At the LDA+U level, a neutral phosphorus antisite on the chromium site in chromium thiophosphate (C2/m, no. 12) (36-atom simulation cell) shows a net spin magnetization integrated over the cell of 15 μB and a largest local spin magnetic moment μ_spin of 3.164 μB.
According to GGA-PBEsol, a (11-20)-oriented surface of In2PAs (R-3m, no. 166) (3.9 Å thick film) has a work function of 4.67 eV.
At the PBE0@PBE level, a neutral oxygen self-interstitial in stishovite (silicon dioxide) (24-atom simulation cell) shows a computed largest gap near E_F of 7.953 eV and a computed electronic gap between occupied and empty levels of 7.953 eV. When undoped SiO2 (P42/mnm) is measured, the optical gap is 8.75 eV (single crystal, 290 K, optical absorption threshold).
At the GGA-PBEsol level, a (110)-oriented surface of B2 cesium chloride (5.8 Å thick film) shows a conduction band minimum below the vacuum level of 1.03 eV.
At the PBE+D3(BJ) level, a sheet of MoReS2Te2 (Cm) (2 layers) (remark: doubtful) shows a work function of 3.87 eV.
According to r2SCAN meta-GGA, the (100) surface of YTiGe (P4/nmm) (10.0 Å film) (remark: doubtful: it includes the strain energy of another functional's geometry) has a surface energy per unit area of 1.68 J m⁻².
At the GGA-PBE level, a (0001)-oriented surface of WPb2 (P6222, no. 180) (12.7 Å thick film) shows a work function of 4.11 eV.
According to MACE-MPA-0 (machine-learned potential), a (10-10)-oriented surface of ZnAl2 (P-3m1, no. 164) (12.1 Å thick film) has a surface energy per unit area of 0.78 J m⁻².
According to vdW-DF, PbGeTi2O6 (I4mm) (remark: doubtful) has an electron band mass of 1.31 m_e.
According to DFT-LDA, a (0001)-oriented surface of D019 MgCd3 (P63/mmc, no. 194) (5.0 Å thick film) (remark: doubtful: it includes the strain energy of another functional's geometry) has a surface energy per unit area of 0.67 J m⁻².
At the GGA-PBEsol level, Sn2SiGe3 (Imm2) shows a volume of 26.1 Å3/atom.
At the AM05 level, a neutral bromine self-interstitial in HfZrBr8 (P2, no. 3) (30-atom simulation cell) shows a net spin magnetization integrated over the cell of 1 μB and a largest local spin magnetic moment μ_spin of 0.333 μB.
At the PET-OMat-S (machine-learned potential) level, Hf2ZrSi3N8 (P1, no. 1) shows a shear sound speed (polycrystalline) of 3.442 km/s and a Debye temperature from elastic wave velocities of 500.7 K.
At the PW91 level, InGa5P3Sb2As (Pm, no. 6) shows a volume of 25.2 Å3/atom.
According to GGA-PBE, the neutral calcium vacancy (next to 4 C, 6 Ca and 10 Si) in Ca2Si3C (R32, no. 155) (24-atom simulation cell) has a mean outward relaxation of the nearest neighbours around the defect of -0.029 Å and a greatest distance moved by any host atom of 0.192 Å.
At the PBE+D3 level, a (11-20)-oriented surface of AlB3N4 (P3m1, no. 156) (6.8 Å thick film) shows a computed smallest direct gap of 2.272 eV.
At the DFT-LDA level, MoFeGa2Ge2 (P-4m2, no. 115) shows a volume of 15.2 Å3/atom.
According to GGA-PBE, the (111) surface of fluorite-type PtAl2 (Fm-3m) (10.2 Å film) has a DOS within ~0.2 eV of E_F of 0.420 states/eV per atom.
According to optB88-vdW, a (010)-oriented surface of BaGa2As2 (P21/c, no. 14) (20.2 Å thick film) (remark: doubtful: it includes the strain energy of another functional's geometry) has a surface energy per unit area of 0.91 J m⁻².
According to vdW-DF-cx, a neutral copper interstitial in W3MoS8 (P-6m2, no. 187) (48-atom simulation cell, with respect to the elemental phases) (remark: doubtful: it includes the strain energy of another functional's geometry) has a formation energy E_f of 2.08 eV.
At the r²SCAN+rVV10 level, carbon substituting for nitrogen in yttrium mononitride (P63/mmc, no. 194) (sublattice concentration 1/24) shows a net spin magnetization integrated over the cell of 1 μB and a largest local spin magnetic moment μ_spin of 0.541 μB.
According to GGA-PBEsol, neodymium substituting for lanthanum in anti-ThCr2Si2-type La2BiO2 (sublattice concentration 1/10) (remark: doubtful: the run may have ended in a false, metastable or unconverged electronic or spin state) has a DOS within ~0.4 eV of E_F of 0.536 states/eV per atom and a near-E_F spin polarization of 68.15 %.
At the GGA-PBE level, ScLiSn (F-43m, no. 216) shows a DOS within ~0.4 eV of E_F of 0.231 states/eV per atom.
At the PBE+D3(BJ) level, WMoS4 (Pm, no. 6) shows a mean spacing of neighbouring layers of 6.008 Å.
According to GGA-PBE, chalcopyrite AGSe (I-42d, no. 122) has a lattice parameter a of 6.047 Å and a c of 11.25 Å. Experimentally, it has a = 5.991, c = 10.885 Å (chalcopyrite, 301 K, X-ray powder diffraction).
According to GGA-PBE, wolframite-type scandium tantalate (P2/c, no. 13) has a ΔH_f of -3.27 eV per atom.
According to GGA-PBE, a substitutional magnesium atom in hcp cadmium metal (+2% (0001) epitaxial strain, dopant fraction 1/36) has a substitution energy E_sub of -0.29 eV.
According to GGA-PBE, a (110)-oriented surface of ZB gallium(III) arsenide (22.4 Å thick film) has a conduction band minimum below the vacuum level of 4.31 eV. Measurements on it find an electron affinity of 4.07 eV (single crystal, (110) face, photoelectric threshold minus gap).
According to PET-OMat-S (machine-learned potential), lead substituting for aluminum in strontium aluminum tantalate (C2/m, no. 12) (sublattice concentration 1/4) has a substitution energy E_sub of 8.29 eV.
According to BLYP, a neutral Mn vacancy in MnSnO4 (P2/m) (24-atom cell, from the pure elements) (remark: doubtful: it includes the strain energy of another functional's geometry) has a formation energy E_f of 9.26 eV.
At the GGA-PBEsol level, a neutral aluminum antisite on the tellurium site in Al2CTe (R3m, no. 160) (64-atom simulation cell) (remark: doubtful) shows a net spin magnetization integrated over the cell of 0.250 μB and a largest local spin magnetic moment μ_spin of 0.014 μB.
At the EAM (force field) level, a neutral Pt vacancy in Pt (Fm-3m) (27-atom cell, from the pure elements) shows a formation energy E_f of 1.95 eV. In experiments on Pt (Fm-3m), the vacancy formation energy is 1.5 eV (approximate).